Simulation summary

Crystal & Space group & Theory & Result & experiment \\
\hline
V(BF4)F & C2/c & r2SCAN+U & average on-site plus induced spin moment μ_s per V 3 μB & - \\
orthorhombic Al5Zn & Amm2 & DFT-r2SCAN & theoretical bandgap energy 0.00 eV & - \\
CdFe2I6Cl2 & P-3 & r2SCAN+U+rVV10 & E above hull 158 meV per atom; mass per unit volume 4.08 g/cm³; formation enthalpy with spin-orbit coupling -0.478 eV atom⁻¹ & - \\
triclinic C11H8Cl2N2OS & P-1 & r2SCAN+rVV10 shifted to the HSE06 gap & absorption threshold for vertical transitions at α = 1 μm⁻¹ 4.47 eV; theoretical absorption onset relative to the band gap 0.00 eV; absorption threshold for vertical transitions at α = 10 μm⁻¹ 4.47 eV; direct-transition absorption coefficient α(589 nm) 0.00 per μm; ideal solar cell efficiency for a 0.5 μm thick absorber with direct absorption only 0.0 % & - \\
orthorhombic B24Ca3La & Cmmm & DFT-r2SCAN & Bader partial charge averaged over Ca sites 1.55 e; Bader partial charge averaged over La sites 1.86 e; Bader partial charge averaged over B sites -0.27 e & - \\
monoclinic CrMn2O5 & P2/c & r2SCAN+U & rate of change of the band gap with pressure 15.1 meV/GPa; theoretical bandgap volume deformation potential α_V -2.96 eV; theoretical direct-gap volume deformation potential a_V -2.01 eV; volume dependence of the magnetic moment, ∂ln m/∂ln V 0.34; B 196 GPa & - \\
rhombohedral Fe8Mo3W & R3m & DFT-r2SCAN & tungsten electric field gradient (V_zz) -0.03 ×10²¹ V/m² & - \\
hexagonal Ag3Ge2Sc3Si & P-62m & DFT-HSE06 & theoretical bandgap energy 0.00 eV & - \\
triclinic Cr2KMnO8 & P-1 & DFT-HSE06 & largest magnitude of the magnetisation integrated over one Mn-centred atomic sphere 3.27 μB & - \\
tetragonal cerium niobate & - & r2SCAN+U & volume 13.8 Å3/atom & CeNbO4 (C2/c): volume 13.54 Å³/atom (100 K, diffraction) \\
orthorhombic N3PaSr2 & Fddd & DFT-r2SCAN & distance between the nearest protactinium and nitrogen atoms 2.33 Å; distance between the nearest strontium and nitrogen atoms 2.58 Å & - \\
AcSI & R-3m & r2SCAN+rVV10 & average electron effective mass 1.30 m0 & - \\